sphalerite zinc telluride, +2% (001) biaxial strain
functional: GW (G0W0 from PBEsol)
calculated band-gap energy: 2.02 eV
measured: unstrained ZnTe (cubic, F-43m): band gap 2.25 eV (300 K)

sodium tantalum niobium oxide (Na2TaNbO6) (R-3)
functional: PBE
remark: doubtful
orientationally averaged effective hole mass (harmonic average): 3.545 m₀

AuBe5-type ZrNi5 (F-43m), +1.2% (111) biaxial strain
functional: LDA
remark: doubtful
magnetization M: 0.11 Bohr magnetons per atom

intermetallic Au7Cu3 (C2)
functional: PET-OMat-S (machine-learned potential)
formation energy from the elements: 0.00 eV/atom

ferroelectric lithium tantalate (R3c)
functional: r2SCAN
mean atomic volume: 10.5 A^3/atom
measured: volume 10.57 Å³/atom (293 K, diffraction)

silicon (Si) (I-43m)
functional: PBE
length of lattice vector a: 10.10 angstrom
D_calc: 2.082 g/cm3
mean nearest-neighbour (NN) spacing: 2.357 angstrom
shortest Si–X distance (X any atom): 2.351 angstrom
measured: Si (phase not stated): density 2.33 g/cm³ (p+ diffused layer)

ScV2N2Cl (P-6m2)
functional: PET-OMat-S (machine-learned potential)
elastic modulus C11: 217.1 GPa
elastic modulus C12: 60.97 GPa
elastic modulus C13: 64.21 GPa
elastic modulus C33: 372.3 GPa
elastic modulus C44: -1.07 GPa

Pb2NbSnO6 (Pmm2)
functional: MACE-MPA-0 (machine-learned potential)
frequency of the lowest Γ-point optical mode (negative values denote imaginary frequencies): -78.79 cm-1

M'-type gadolinium tantalate, (100) in-plane biaxial strain of +4.5%, no out-of-plane cell relaxation
functional: PBEsol
magnetization M: 1.17 Bohr magnetons per atom
measured: unstrained GdTaO4 (C2/c): saturation moment per atom 1.147 μB (powder, saturating magnetisation at 2 K and 9 T)

indium scandium nitride (In2Sc3N5) (R-3m)
functional: PBEsol
mean atomic volume: 11.7 A^3/atom

hafnium zirconium selenide (HfZrSe4) (Pc)
functional: HSE06@PBE
calculated min. direct gap: 1.932 eV

Al2Ge4O11 (P-1)
functional: r²SCAN+rVV10
electron effective mass m*: 0.43 m₀

lanthanum scandium sulfide (LaScS3) (P3m1)
functional: PBE
mean atomic volume: 23.6 A^3/atom

grattarolaite (Fe3PO7), +1.2% (0001) biaxial strain
functional: PBE
remark: not the ground state
out-of-plane strain ε⊥ for the (0001) orientation: -1.216 %

Ta2O5 (Cmmm)
functional: optB88-vdW
relative energy vs. the Pmmn polymorph: 0.00 meV atom⁻¹

Si3C2Ge (P3m1), under 6 GPa
functional: r2SCAN
electronic density of states near the Fermi level (within about 0.4 eV): 0.168 states/eV per atom

CdSe (Fm-3m), started as Pmmn
functional: LDA
energy relative to wurtzite: 78.46 meV atom⁻¹

VSnS4 (P2/m), -0.75% biaxial strain in the (100) plane
functional: PBE+D3(BJ)
remark: not the ground state
longest V bond length in the first coordination shell: 2.387 angstrom
out-of-plane strain ε⊥ for the (100) orientation: 0.747 %

YScAlN3 (P3m1), -2.4% uniaxial strain along [1-100]
functional: WC
calculated min. direct gap: 1.319 eV

potassium zinc telluride (K6ZnTe4) (P63mc), -2% (0001) biaxial strain
functional: PET-MAD-S 1.6 (machine-learned potential)
strain-induced change in total energy: 2.760 meV atom⁻¹
mean in-plane stress σ∥ (positive = tensile): -0.605 GPa

In3AlP2As2 (Pmm2), Pmm2 order
functional: r2SCAN
mean atomic volume: 25.6 A^3/atom

indium gallium aluminum phosphide (In3Ga2AlP6) (C222)
functional: PET-OMAD-S (machine-learned potential)
bulk modulus B: 72 GPa

yttrium indium nitride (YInN2) (C2/m), -2% uniaxial strain parallel to [100]
functional: PBE
calculated band-gap energy: 0.65 eV

yttrium titanium oxide (Y3TiO6) (P-62m), -1% (0001) biaxial strain
functional: r²SCAN+rVV10
magnetization M: 0.09 Bohr magnetons per atom

InAlNSb (R3m), -2.25% uniaxial strain parallel to [1-100]
functional: PBE
mean atomic volume: 22.1 A^3/atom

Ge2BiSbTe5 (P1), P1 atomic arrangement with 33% mixed pairs
functional: PBEsol
mean atomic volume: 30.4 A^3/atom

Zn4TeSe3 (P-43m)
functional: HSE06@PBE
calculated min. direct gap: 1.830 eV

Pd4GeSi3 (Pm), +3.6% (001) biaxial strain
functional: LAK
electronic density of states near the Fermi level (within about 0.2 eV): 0.222 states/eV per atom

Na6CTe (Pmmm)
functional: PBEsol
D_calc: 1.832 g/cm3
mean nearest-neighbour (NN) spacing: 2.639 angstrom
length of lattice vector a: 5.009 angstrom
b-axis lattice constant: 5.594 angstrom
c-axis length: 8.977 angstrom
⟨dNN⟩ (Te site, 8-fold coordination): 3.085 angstrom

cadmium zinc oxide (CdZn5O6) (Cm), +2.4% (100) biaxial strain
functional: LDA
calculated min. direct gap: 0.311 eV

intermetallic PtNiAl3 (P3m1)
functional: PBEsol
formation energy from the elements: -0.80 eV/atom

hafnium niobium oxide (Hf3NbO8) (Pm-3m), under 4.5 GPa
functional: PBE
remark: doubtful: the average over energy may be far from the value at the Fermi level itself, and can even change the other way
electronic density of states near the Fermi level (within about 0.4 eV): 0.326 states/eV per atom